crystal & symmetry & case & functional & remark & result & experimental value \\
\hline
ordered In$_{0.25}$Ga$_{0.75}$N & P$\bar{4}$m2 & arsenic substitutional on nitrogen (next to 2 Ga and 2 In), 1 of 16 replaced & HSEsol & - & calculated largest gap near E$_F$ 0.706 eV; calculated energy gap between occupied and unoccupied states 0.706 eV & In0.25Ga0.75N (alloy, P63mc): band gap 2.55 eV (film, 105 nm, 295 K, optical transmission) \\
CaK$_3$HP$_2$O$_8$ & C2/m & neutral missing calcium atom, 60-atom supercell & DD-r2SCANH & - & calculated largest gap near E$_F$ 6.199 eV; net spin magnetic moment per cell 2 μ_B; highest spin magnetic moment among all atomic sites 0.498 μ_B & - \\
beta-InSe & P6$_3$/mmc & tungsten substitutional on indium, 1 of 16 replaced & B1WC & doubtful & calculated largest gap near E$_F$ 0.346 eV; calculated energy gap between occupied and unoccupied states 0.000 eV; net spin magnetic moment per cell 0.499 μ_B; highest spin magnetic moment among all atomic sites 0.395 μ_B & undoped InSe (P63/mmc): band gap 1.34 eV (12 K, photoluminescence) \\
CdSbO3 & R3 & - & HSE06 & - & calculated largest gap near E$_F$ 2.229 eV; calculated energy gap between occupied and unoccupied states 2.229 eV & - \\
Zn$_6$MgS$_6$Se & R3m & neutral selenium-on-sulfur antisite (site 4 of 6), 42-atom supercell & r²SCAN & - & calculated largest gap near E$_F$ 2.197 eV; calculated energy gap between occupied and unoccupied states 2.197 eV & - \\
ordered Sc$_{0.5}$Al$_{0.5}$N & C2/m & - & MS-PBEl & - & calculated largest gap near E$_F$ 1.163 eV; calculated energy gap between occupied and unoccupied states 1.163 eV & - \\
ordered In$_{0.125}$Ga$_{0.875}$N & Pm & aluminum substitutional on gallium (site 2 of 7), 1 of 14 replaced & B3LYP & - & calculated largest gap near E$_F$ 3.096 eV; calculated energy gap between occupied and unoccupied states 3.096 eV & - \\
CaAl2Se4 & Cccm & Zn substituting for Al, 1 in 12 & HSE06 & - & calculated largest gap near E$_F$ 3.626 eV; calculated energy gap between occupied and unoccupied states 0.000 eV & - \\
Sn$_2$ZrS$_4$Se$_2$ & C2/m & - & LDA & - & calculated largest gap near E$_F$ 0.208 eV; calculated energy gap between occupied and unoccupied states 0.208 eV & - \\
BiInCs$_2$I$_6$ & R$\bar{3}$ & - & HSE06 & - & calculated largest gap near E$_F$ 1.421 eV; calculated energy gap between occupied and unoccupied states 1.421 eV & - \\
rocksaline MoMgN$_2$ & - & tellurium substitutional on magnesium, 1 of 8 replaced & SG4 & doubtful & calculated largest gap near E$_F$ 0.278 eV & - \\
NbTaO$_5$ & C2/m & - & r²SCAN & - & calculated largest gap near E$_F$ 2.272 eV; calculated energy gap between occupied and unoccupied states 2.272 eV & - \\